r2SCAN gives Li3Sc3Nb2C4 (R-3m) a mean atomic volume of 15.7 Å³ per atom.
r2SCAN gives AlCu$_{5}$Sc$_{2}$ (R$\bar{3}$m) a mean atomic volume of 14.3 Å³ per atom.
r2SCAN predicts that EuSrNBr (P6$_{3}$mc) has a mean atomic volume of 23.5 Å³ per atom.
HSEsol gives CuLuS$_{2}$ (R$\bar{3}$m) a mean atomic volume of 17.9 Å³ per atom. Measurements on CuLuS2 (Pnma) find a volume of 20.06 Å³/atom (diffraction).
r2SCAN predicts that CsRu2P2 (I4/mmm) has a mean atomic volume of 23.0 Å³ per atom.
r2SCAN gives Ga$_{5}$Au$_{7}$Na$_{3}$ (C2) (NM calculation) a mean atomic volume of 20.1 Å³ per atom.
r2SCAN gives RuCrGdB$_{6}$ (Imm2) a mean atomic volume of 9.6 Å³ per atom.
r2SCAN predicts that NaBTeO$_{5}$ (C2) has a mean atomic volume of 10.1 Å³ per atom.
r2SCAN predicts that monazite-type SrSeO$_{4}$ has a mean atomic volume of 14.6 Å³ per atom. As measured, it has a volume of 14.52 Å³/atom (diffraction).
r2SCAN gives Ta$_{3}$Ca$_{2}$RbO$_{10}$ (Amm2) a mean atomic volume of 14.4 Å³ per atom. Experimentally, Ta3Ca2RbO10 (P4/mmm) has a volume of 13.99 Å³/atom (diffraction).
PBE gives AlNaF$_{4}$ (Cmcm) a mean atomic volume of 12.5 Å³ per atom. When it is measured, the volume is 11.86 Å³/atom (293 K, diffraction).
r²SCAN+rVV10 gives CdI2-type FeBr$_{2}$ a mean atomic volume of 24.9 Å³ per atom. In experiments on FeBr2 (P-3m1), the volume is 25.63 Å³/atom (293 K, diffraction).
r2SCAN predicts that Li6BN3 (P63/m) has a mean atomic volume of 8.1 Å³ per atom.
r²SCAN+U gives MnBeF$_{3}$ (Pm$\bar{3}$m) a mean atomic volume of 10.3 Å³ per atom.
r²SCAN+U gives FePbF$_{7}$ (C2/m) a mean atomic volume of 13.4 Å³ per atom.
r²SCAN+rVV10 gives CsHg3Cl5 (I4mm) a mean atomic volume of 28.8 Å³ per atom.
r²SCAN+U predicts that Mn$_{5}$H$_{2}$F$_{8}$ (Pmn2$_{1}$) has a mean atomic volume of 12.5 Å³ per atom.
HSEsol gives BiAgCs$_{2}$Br$_{6}$ (C2) a mean atomic volume of 35.8 Å³ per atom.
r2SCAN predicts that AlNi$_{2}$Zr$_{2}$Sb (R3m) has a mean atomic volume of 18.2 Å³ per atom.
HSE06 gives Rb2AlF5 (P4/mmm) a mean atomic volume of 18.5 Å³ per atom.
r²SCAN+rVV10 gives SrIBr (P2$_{1}$/c) a mean atomic volume of 38.9 Å³ per atom.
PBE gives D019 Co$_{3}$Mo a mean atomic volume of 11.5 Å³ per atom. In the lab, Co3Mo (P63/mmc) shows a volume of 11.69 Å³/atom (diffraction).
r2SCAN gives Be$_{4}$RuGd (P$\bar{6}$m2) a mean atomic volume of 13.1 Å³ per atom.
PBE gives ZrGeTe (P4/nmm) a mean atomic volume of 23.4 Å³ per atom. Experiment gives ZrGeTe (P4/nmm) a volume of 21.42 Å³/atom (diffraction).
r2SCAN gives NpLuN$_{2}$ (P4/nmm) a mean atomic volume of 14.3 Å³ per atom.
PBE gives PtGaSi (F-43m) a mean atomic volume of 17.2 Å³ per atom.
r²SCAN+rVV10 gives Hg$_{3}$Li$_{2}$Cs$_{2}$S$_{5}$ (Cm) a mean atomic volume of 26.1 Å³ per atom.
r2SCAN gives ReCr$_{3}$B$_{2}$ (Fdd2) (NM calculation) a mean atomic volume of 9.8 Å³ per atom.
PBE gives TiMgH$_{6}$ (R$\bar{3}$m) a mean atomic volume of 6.1 Å³ per atom.
r2SCAN gives SbAs$_{3}$Se$_{6}$ (P2$_{1}$) a mean atomic volume of 29.8 Å³ per atom.
r²SCAN+U gives Mn$_{3}$NaO$_{6}$ (Cmcm) a mean atomic volume of 12.4 Å³ per atom.
r²SCAN+U gives FeK$_{2}$CsF$_{6}$ (F$\bar{4}$3m) a mean atomic volume of 17.8 Å³ per atom.